First-principles data

crystal & symmetry & case & functional & remark & result & measured \\
\hline
Cu2MnSiSe2Te2 & Fmm2 & - & HISS & - & conduction-band effective mass 0.18 mₑ & - \\
Co2Ge2Y & I4/mmm, no. 139 & (001)-plane biaxial strain: +3%, cell clamped out of plane & HSE06 hybrid DFT & without LO-TO splitting & top zone-centre optical mode 282 cm^-1 & - \\
B2BaMgS6Sr & Cm, no. 8 & (100) plane strained biaxially by +1% & r2SCAN meta-GGA & - & E_strained − E_unstrained 1.476 meV/atom; mean biaxial stress (tension positive) 1.058 GPa & - \\
SbScY & P4/nmm, no. 129 & - & DFT-LDA & - & density of electronic states g(E) within roughly 0.2 eV on either side of the Fermi level 0.836 states/eV per atom & - \\
NdPt3Rh2 & Cmmm, no. 65 & - & r²SCAN-L & - & magnetic moment 0.51 Bohr magnetons per atom & - \\
CsPdO6I & P312 & - & r2SCAN meta-GGA & - & theoretical smallest direct gap 2.020 eV & - \\
half-Heusler AsCoZr & - & - & DFT-LDA & without LO-TO splitting & top zone-centre optical mode 264 cm^-1 & - \\
Mo3N & P6322, no. 182 & - & r2SCAN meta-GGA & without LO-TO splitting & top zone-centre optical mode 593 cm^-1 & - \\
ordered Hf0.75Zr0.25N & P4/mmm, no. 123 & - & MACE-MPA-0 (machine-learned potential) & - & lowest Γ-point phonon frequency excluding acoustic modes (imaginary reported as negative) 82.05 cm^-1 & - \\
MnNb2O6 & C2/m, no. 12 & - & PBEsol+DMFT & - & theoretical E_g 2.95 eV & - \\
La2RuTe & R-3m, no. 166 & - & HSE06 hybrid DFT & - & lowest Γ-point phonon frequency excluding acoustic modes (imaginary reported as negative) -96.15 cm^-1 & - \\
rhombohedral Sb2Te3 & - & applied [1-100]–[11-20] shear of +2.4% & rVV10 & without LO-TO splitting & top zone-centre optical mode 155 cm^-1 & unstrained Sb2Te3 (rhombohedral, R-3m): highest zone-centre phonon 165 cm⁻¹ (Raman spectroscopy) \\
ordered Zn0.25Hg0.75Se & R3m, no. 160 & - & B3LYP & - & theoretical smallest direct gap 0.382 eV & - \\
ordered BaHf0.5Zr0.5O3 & Fm-3m, no. 225 & (001) plane strained biaxially by -3% & BEEF-vdW & - & theoretical E_g 3.42 eV & - \\
orthorhombic B2Os & Pmmn, no. 59 & (001) plane strained biaxially by +1% & rMS-RPBEl & - & mean atomic volume 9.3 Å³/atom & unstrained B2Os (Pmmn): volume 9.18 Å³/atom (diffraction) \\
AlGe2La & P-3m1, no. 164 & - & HSE06 hybrid DFT & - & density of electronic states g(E) within roughly 0.2 eV on either side of the Fermi level 0.322 states/eV per atom & - \\